Computed values

| Compound | Space group | Method | Result | experimental value |
|---|---|---|---|---|
| Zn$_3$Dy | Pnma | DFT (r2SCAN) | imaginary part of the interband dielectric function at 3 eV 15; imaginary part of the interband dielectric function at 5 eV 7.2 | - |
| PuTl$_2$Se$_3$ | C2/m | hybrid DFT (HSE06) | theoretical VBM–CBM gap 0.32 eV | - |
| ZnPt$_5$Mg$_2$B$_2$ | P4/mbm | DFT (r2SCAN) | minimum platinum–boron bond distance d$_{min}$ 2.22 Å; minimum magnesium–boron bond distance d$_{min}$ 2.58 Å; minimum platinum–zinc bond distance d$_{min}$ 2.62 Å | - |
| V$_4$Bi$_3$YO$_{16}$ | C222 | DFT (r2SCAN) | minimum vanadium–oxygen bond distance d$_{min}$ 1.71 Å; minimum yttrium–oxygen bond distance d$_{min}$ 2.32 Å; minimum bismuth–oxygen bond distance d$_{min}$ 2.36 Å | - |
| Cu$_5$Pt | C2/m | DFT (r2SCAN) | theoretical band gap including spin-orbit coupling 0.00 eV | - |
| UAg$_3$Cl$_8$ | C222 | r2SCAN+U | largest local spin moment inside an integration sphere 1.12 μB | - |
| Ba5AsI5 | C2/m | r2SCAN+rVV10 | occupation n_5p per Ba atom 6.0; DOS-weighted average of E − E$_F$ over occupied Ba 5p states -15.08 eV; occupation n_4s per As atom 1.8; DOS-weighted average of E − E$_F$ over occupied As 4s states -10.23 eV; occupation n_4p per As atom 5.0; DOS-weighted average of E − E$_F$ over occupied As 4p states -2.31 eV | - |
| CuKPO$_4$ | Cmce | DFT (r2SCAN) | hole effective mass along the a axis 3.0 mₑ; hole effective mass along b 7.8 mₑ | - |
| Sc4RuPd2In | R-3m | DFT (r2SCAN) | ρλ product along the least favorable axis 13.1 ×10⁻¹⁶ Ω m² | - |
| Ru$_2$SrBP | I4mm | DFT (r2SCAN) | absorption cross section per particle volume (C$_{abs}$/V) for a small sphere immersed in water, 400 to 700 nm 15 μm²/μm³; absorption cross section per particle volume (C$_{abs}$/V) for a small sphere immersed in water, 700 to 1350 nm 7.2 μm²/μm³ | - |
| Mg$_4$ZnO$_6$H$_2$ | P$\bar{3}$m1 | r2SCAN+rVV10 | principal component of the electric field gradient at the zinc site -0.16 ×10²¹ V/m²; asymmetry parameter η of the Zn EFG tensor 0.00; Zn quadrupolar coupling magnitude 0.471 MHz; maximum zinc nuclear quadrupole resonance (NQR) frequency 0.141 MHz; principal component of the electric field gradient at the hydrogen site 4.62 ×10²¹ V/m²; asymmetry parameter η of the H EFG tensor 0.00 | - |
| Ga$_7$Ca$_2$Ge | P$\bar{4}$m2 | DFT (r2SCAN) | CIE L* 82; a* 2; CIELAB b* -2; chroma in the CIE L*a*b* colour space 3 | - |
| BiZnIn2O6 | R3 | DFT (r2SCAN) | energy offset ΔE to the next same-spin valence band 1.47 eV | - |
| C$_{11}$H$_{18}$EuI$_2$N$_4$O$_3$ | P$\bar{1}$ | r2SCAN+rVV10 | occupation n_5p per I atom 5.6; occupied I 5p band centre relative to the VBM -2.39 eV | - |
| Sn$_4$AgNi$_3$La$_2$ | P$\bar{4}$m2 | DFT (r2SCAN) | mean imaginary dielectric constant ε₂ due to interband transitions at wavelengths of 800 to 2500 nm 26 | - |
| SnAl$_2$MgBa | Imm2 | DFT (r2SCAN) | ρλ product along the least favorable axis 58.9 ×10⁻¹⁶ Ω m² | - |
| In$_3$Co$_2$La$_3$ | C2/m | DFT (r2SCAN) | elastic stiffness constant C$_{46}$ -3.0 GPa | - |
| Al$_5$PtSc | P4/mmm | DFT (r2SCAN) | imaginary part of the interband dielectric function at 0.5 eV 14; imaginary part of the interband dielectric function at 0.75 eV 15; imaginary part of the interband dielectric function at 1 eV 16; imaginary part of the interband dielectric function at 1.25 eV 22; imaginary part of the interband dielectric function at 1.5 eV 23; imaginary part of the interband dielectric function at 2 eV 24 | - |
| Zn$_4$OS$_3$ | P$\bar{4}$3m | hybrid DFT (HSE06) | theoretical VBM–CBM gap 2.29 eV | - |
| Mg2HgSe3 | Cc | r2SCAN+rVV10 | electron effective mass m$_e$* at 30° from the (001) normal 0.18 mₑ; effective mass of electrons along the crystallographic b axis 0.20 mₑ; electron m* at 30° relative to the a axis 0.20 mₑ | - |
| Bi$_2$RhLa$_6$ | P$\bar{6}$2m | r2SCAN+rVV10 | ρλ product along the least favorable axis 47.8 ×10⁻¹⁶ Ω m²; current spin polarization 6 % | - |
| AgP15 | P-1 | r2SCAN+rVV10 shifted to the HSE06 gap | refractive index n (λ → ∞) 3.21; electronic dielectric constant 10.3; refractive index at 589 nm 3.85; birefringence in the long-wavelength limit 0.385; birefringence at 589 nm 0.764; direct absorption edge (α = 1 μm⁻¹) 1.97 eV | - |
| Y2CuZn2 | C2/m | DFT (r2SCAN) | principal component of the electric field gradient at the copper site 4.54 ×10²¹ V/m²; asymmetry parameter η of the Cu EFG tensor 0.52; Cu quadrupolar coupling magnitude 24.2 MHz; maximum copper nuclear quadrupole resonance (NQR) frequency 12.6 MHz | - |
| Cu$_4$O$_9$P$_2$ | Pnma | DFT (r2SCAN) | volume per atom 11.3 Å3/atom | Cu4O9P2 (P-1): volume 11.21 Å³/atom (diffraction) |
| ULiRbBr$_5$ | C2/c | r2SCAN+U | magnetisation μ$_{0M}$ 0.12 T | - |
| Ir$_2$Mg$_2$Ge | P4/mbm | DFT (r2SCAN) | principal component of the electric field gradient at the magnesium site 2.14 ×10²¹ V/m²; asymmetry parameter η of the Mg EFG tensor 0.35; Mg quadrupolar coupling magnitude 10.3 MHz; maximum magnesium nuclear quadrupole resonance (NQR) frequency 3.02 MHz; principal component of the electric field gradient at the germanium site 18.5 ×10²¹ V/m²; asymmetry parameter η of the Ge EFG tensor 0.00 | - |
| C$_9$H$_{12}$N$_2$O$_2$S | P2$_1$ | r2SCAN+rVV10 shifted to the HSE06 gap | refractive index n (λ → ∞) 1.70; electronic dielectric constant 2.90; refractive index at 589 nm 1.73; birefringence in the long-wavelength limit 0.107; birefringence at 589 nm 0.120; Abbe number (ν$_d$) 33 | - |
| H$_5$IO$_6$ | P2$_1$/c | r2SCAN+rVV10 | m*$_h$ (∥ [101]) 9.5 mₑ; hole effective mass along b 13 mₑ; hole effective mass along a direction 7° from [10$\bar{1}$] 23 mₑ | - |
| Mn$_2$Zr$_3$Mg | P4/mmm | DFT (r2SCAN) | magnetisation μ$_{0M}$ 0.50 T; degree of spin polarisation at the Fermi energy 17 % | - |
| Rh$_3$Zr$_2$Sc | P4/mmm | DFT (r2SCAN) | real part of the dielectric constant at a wavelength of 633 nm -2.8; imaginary permittivity ε″ at 633 nm 12 | - |
| PNH$_3$F$_5$ | P2$_1$/c | r2SCAN+rVV10 | minimum nitrogen–hydrogen bond distance d$_{min}$ 1.02 Å; minimum phosphorus–fluorine bond distance d$_{min}$ 1.59 Å | - |
| PaNiRbTe$_4$ | P2$_1$/m | DFT (r2SCAN) | quadratic spin-wave dispersion coefficient 185 meV Å²; exchange stiffness 0.09 pJ/m | - |